Compound & Symmetry & Case & Theory & Remark & Result & lab value \\
\hline
TiSnSe$_{4}$ & - & 2D sheet, under an in-plane biaxial strain of -1.5% & DFT-PBEsol & - & E$_{vac}$ − E$_{F}$ 5.6 eV & - \\
Bi$_{3}$SbTe$_{6}$ & - & 2D sheet & MS2 & - & ionization potential (IP) 5.3 eV & - \\
cubic K$_{2}$SnBr$_{6}$ & - & at 2 GPa & GLLB-SC & - & calculated band gap 2.3 eV & - \\
orthorhombic TiMo & Cmmm & at 4 GPa & PET-OMat-S (machine-learned potential) & - & V/N 16 Å^3/atom & - \\
monoclinic In$_{8}$Se$_{5}$S$_{3}$ & Pm & - & PET-OMat-S+D3(BJ) (machine-learned potential) & - & formation energy from the elements -0.5 eV per atom & - \\
rhombohedral In$_{4}$AlP$_{5}$ & R3m & - & SevenNet-l3i5 (machine-learned potential) & - & single-crystal elastic constant C44 33.73 GPa; Poisson's ratio (Voigt–Reuss–Hill average) 0.254; theoretical Vickers hardness (H$_{v}$, empirical model) 5.630 GPa; v$_{L}$ (polycrystal) 5.181 km/s; transverse sound velocity v$_{t}$ of the polycrystalline aggregate 2.975 km/s; Debye temperature from elastic wave velocities 335.2 K & - \\
PtAl2 & Fm-3m & on the lattice of PtIn2 & DFT-PBE & without LO-TO splitting & highest-frequency Γ mode without LO–TO splitting 150 cm-1 & - \\
WMo3 & P2/m & +1.5% uniaxial strain along [100] & DFT-PBEsol & - & electronic density of states near the Fermi level (within about 0.2 eV) 0.574 states/eV per atom; mean carrier speed at the Fermi energy 7.140 10⁵ m/s; strain energy per atom 2.750 meV per atom; σ (uniaxial, tension positive) 4.391 GPa & - \\
orthorhombic YF$_{3}$ & Pnma & biaxially strained by +1.5% in the (001) plane & DFT-PBE & - & lattice parameter along the a axis 6.286 angstrom; lattice parameter b 7.025 angstrom; cell length c 4.664 angstrom; density ρ 4.705 g/cc; ⟨d$_{NN}$⟩ 2.268 angstrom; minimum distance from Y to its nearest neighbors 2.223 angstrom & YF3 (orthorhombic beta-YF3 type, Pnma): a = 6.367, b = 6.858, c = 4.393 Å (293 K, Pnma setting, X-ray diffraction, on the paper's own axes); unstrained YF3 (orthorhombic YF3 type, Pnma): density = 5.069 g/cm³ (X-ray density, X-ray diffraction) \\
Y2GaAl3N6 & P3m1 & - & PET-OMAD-S+D3(BJ) (machine-learned potential) & - & V/N 10 Å^3/atom & - \\
hexagonal CoCu & P$\bar{6}$m2 & - & DFT-PBE & - & magnetization M 0.8 μB per atom & - \\
cubic Li$_{2}$O$_{3}$ & Pn$\bar{3}$m & in the Ag$_{2}$O$_{3}$ lattice & DFT-r2SCAN & doubtful & electronic density of states near the Fermi level (within about 0.2 eV) 0.628 states/eV per atom & - \\
cristobalite-like BPO$_{4}$ & - & biaxially strained by -1% in the (001) plane & PBE+D3(BJ) & - & V/N 10 Å^3/atom & unstrained BPO4 (I-4): volume = 10.38 Å³/atom (diffraction) \\
monoclinic Ga$_{4}$PAs$_{3}$ & Pc & +3% biaxial strain parallel to (010), zero out-of-plane strain & DFT-r2SCAN & - & directionally averaged hole effective mass (harmonic mean) 0.114 mₑ & - \\
SrMg$_{2}$ Laves phase & - & - & DFT-PBEsol & - & formation energy from the elements -0.1 eV per atom & formation enthalpy = -21.4 kJ/mol, or -0.0738 eV per atom \\
orthorhombic TiW$_{2}$ & Fmmm & - & DFT-PBEsol & without LO-TO splitting & highest-frequency Γ mode without LO–TO splitting 253 cm-1 & - \\
SnSi3C4 & Amm2 & +1.6% uniaxial strain along [100], other dimensions held & DFT-PBE & - & electron band mass 0.30 mₑ & - \\
monoclinic Sb$_{4}$S$_{3}$Te$_{3}$ & C2/m & biaxially strained by +1% in the (001) plane & DFT (LDA) & - & strain energy per atom 1.191 meV per atom; average in-plane stress (tensile positive) 0.650 GPa & - \\
TeBr2 & P42/mnm & on the lattice of TeI2 & rev-vdW-DF2 & - & electron band mass 0.38 mₑ & - \\
NaCl-type InAs & - & biaxially strained by +1.6% in the (111) plane & SCAN & - & electronic density of states near the Fermi level (within about 0.2 eV) 0.531 states/eV per atom; mean carrier speed at the Fermi energy 8.474 10⁵ m/s; strain energy per atom 3.708 meV per atom; average in-plane stress (tensile positive) 1.664 GPa & - \\
K2Al3Ga3 & R3m & - & PET-MAD-S 1.6 (machine-learned potential) & without LO-TO splitting & highest-frequency Γ mode without LO–TO splitting 266 cm-1 & - \\
monoclinic Cs$_{4}$V$_{2}$S$_{5}$ & Cm & biaxially strained by -1.6% in the (010) plane & DFT-PBEsol & - & V/N 39 Å^3/atom & - \\
CdZnO2 & P4/mmm & - & PET-OMat-S (machine-learned potential) & - & V/N 12 Å^3/atom & - \\
rhombohedral Y$_{2}$CdP$_{2}$Br$_{2}$ & R3m & biaxially strained by -0.75% in the (0001) plane & DFT-r2SCAN & - & out-of-plane strain normal to (0001) 0.627 % & - \\
hexagonal SrBe$_{3}$O$_{4}$ & P$\bar{6}$2c & - & MACE-MPA-0 (machine-learned potential) & - & formation energy from the elements -2.9 eV per atom & - \\
trigonal ScGe$_{2}$SbTe$_{5}$ & P3m1 & - & PBE0 & - & calculated smallest direct gap 1.325 eV & - \\
ZrTiGe2 & Pmma & +3% shear strain between [010] and [001] & optB86b-vdW & - & electronic density of states near the Fermi level (within about 0.2 eV) 0.476 states/eV per atom & - \\
trigonal InGaSc$_{2}$N$_{4}$ & P3m1 & - & DFT-PBE & - & V/N 14 Å^3/atom & - \\
orthorhombic Si$_{2}$N$_{2}$O & Cmc2$_{1}$ & biaxially strained by +2% in the (001) plane & DFT-PBEsol & - & V/N 12 Å^3/atom & unstrained Si2N2O (Cmc21): volume = 11.81 Å³/atom (diffraction) \\
MoW2S3Se3 & - & sheet & DFT-HSE06 & - & calculated smallest direct gap 2.182 eV & - \\
monoclinic Hf$_{3}$SnS$_{8}$ & P2/m & - & WC & - & directionally averaged hole effective mass (harmonic mean) 0.616 mₑ & - \\
CdCl2-type NiCl$_{2}$ & - & - & vdW-DF-C09 & doubtful & electron band mass 1.47 mₑ & - \\